Computed values

Task: estimate the PET-OMat-S (machine-learned potential) result for CoNiC2O6 (space group R-3) (+1.6% biaxial strain in the (10-10) plane).
Answer: atomic volume 9.7 Å3/atom

Q: What does GFN1-xTB (tight binding) give for tetragonal ordered Sn0.1Si0.4Ge0.5 (space group I-4m2, No. 119) (uniaxially strained by +2% along [001], zero transverse strain)?
A: The calculated lowest direct bandgap is 0.349 eV.

Task: estimate the PET-OMat-S (machine-learned potential) result for rhombohedral C3Ge5Si2 (space group R3m, No. 160) (+2.4% [0001]/[11-20] shear strain).
Answer: strain energy 1.433 meV per atom and stress in shear 1.281 GPa

Task: estimate the DFT-LDA result for 2H-molybdenum ditelluride (+1% uniaxial strain parallel to [11-20]).
Answer: atomic volume 24.5 Å3/atom
In experiments on unstrained MoTe2 (P63/mmc), the volume is 24.96 Å³/atom (diffraction).

Q: What does HSE06@PBE give for Ca2MgF6 (space group P-3m1)?
A: The calculated lowest direct bandgap is 8.911 eV.

Task: estimate the PET-MAD-S 1.6 (machine-learned potential) result for K2SnBr6 (space group P21/c).
Answer: relative total energy (P4/mnc phase taken as zero) -5.20 meV per atom

Task: estimate the DFT (PBEsol) result for trigonal Al2BGaSb4 (space group P3m1, No. 156).
Answer: density ρ 4.922 g/cc, average nearest-neighbor distance 2.516 Å, lattice parameter along the a axis 4.168 Å, lattice parameter c 13.94 Å and average distance from the Sb site to the atoms in its nearest-neighbour shell 2.571 Å

Q: What does DFT (PBE) give for tetragonal gadolinium cuprate (Gd2CuO4) (space group I4/mmm, No. 139) (+3% (001) biaxial strain, out-of-plane dimension fixed)?
A: The average nearest-neighbor distance is 2.193 Å, the shortest Cu nearest-neighbour distance is 2.015 Å and the distance from Cu to its farthest first-shell neighbor is 2.015 Å.

Task: estimate the PBE+D3(BJ) result for monoclinic S2Se4Sn2V (space group Cm, No. 8) ((001)-plane biaxial strain: +0.75%).
Answer: net spin moment 0.12 μ_B/atom

Q: What does HSE06 hybrid DFT give for cubic CrN2Nb (space group Fd-3m, No. 227)?
A: The calculated E_gap is 0.00 eV.

Task: estimate the DFT (PBEsol) result for orthorhombic Hf2KLaO6 (space group Amm2, No. 38) (under an applied pressure of 4 GPa).
Answer: lattice parameter along the a axis 8.171 Å, b-axis length 5.702 Å, lattice parameter c 5.714 Å, density ρ 7.871 g/cc, average nearest-neighbor distance 2.168 Å and shortest O nearest-neighbour distance 2.018 Å

Q: What does DFT (PBEsol) give for In2Ga3AlSb6 (space group Pmm2) (-1.2% biaxial strain in the (100) plane) (remark: doubtful)?
A: The strain energy is 2.510 meV per atom.

Task: estimate the DFT (PBEsol) result for rhombohedral ordered ZnGa0.5In1.5O4 (space group R-3m, No. 166) (remark: doubtful).
Answer: directionally averaged hole effective mass (harmonic mean) 1.421 m_e

Task: estimate the DFT (PBE) result for rhombohedral lead titanate (PbTiO3) (space group R32, No. 155) (lattice parameters set to PbSnO3 values) (remark: doubtful).
Answer: ε∞ (isotropic average) 7.824 and directionally averaged long-wavelength refractive index 2.797
Experimentally, unstrained PbTiO3 (P4mm) has an electronic permittivity of 7 (300 K) and a refractive index of 2.668 (ceramic, at 633 nm, 300 K, ellipsometry).

Q: What does MACE-MPA-0 (machine-learned potential) give for cubic ordered SrZr0.5Hf0.5O3 (space group Fm-3m, No. 225)?
A: The heat of formation is -3.44 eV/atom.

Q: What does DFT-LDA give for a freestanding sheet of ordered MoSe0.5S1.5?
A: The heat of formation is -0.97 eV/atom.

Task: estimate the PET-OMat-S (machine-learned potential) result for MnNiSb6 (space group C2/m).
Answer: heat of formation -0.08 eV/atom

Task: estimate the MACE-MPA-0 (machine-learned potential) result for monoclinic Bi4O4SeTe (space group C2/m, No. 12).
Answer: bulk modulus 86 GPa

Task: estimate the r2SCAN meta-GGA result for hexagonal PbS2V (space group P63/mmc, No. 194) ((11-20)-plane biaxial strain: -3%).
Answer: atomic volume 19.3 Å3/atom

Q: What does DFT (PBEsol) give for orthorhombic CoFe2Ni2Pd3 (space group Amm2, No. 38)?
A: The lattice parameter along the a axis is 3.670 Å, the b-axis length is 7.321 Å, the lattice parameter c is 7.362 Å, the density ρ is 10.20 g/cc and the average nearest-neighbor distance is 2.552 Å.

Task: estimate the DFT (PBE) result for tetragonal CGe2Si (space group P-4m2, No. 115) (uniaxially strained by +1.5% along [100], zero transverse strain).
Answer: electronic density of states near the Fermi level (within about 0.2 eV) 0.055 states/eV per atom, strain energy 2.213 meV per atom and stress along the uniaxial loading direction (positive for tension) 2.766 GPa

Task: estimate the HSE06@PBE result for LaBiLu2O6 (space group Pm).
Answer: calculated lowest direct bandgap 4.425 eV

Task: estimate the SevenNet-l3i5 (machine-learned potential) result for TaNb2WO8 (space group Cmm2) (remark: doubtful: it relaxed to a cell whose proportions differ from the given one's by over 8%).
Answer: atomic volume 12.4 Å3/atom

Task: estimate the DFT (PBEsol) result for tetragonal As3Cd2K5 (space group I4/mmm, No. 139).
Answer: calculated E_gap 0.00 eV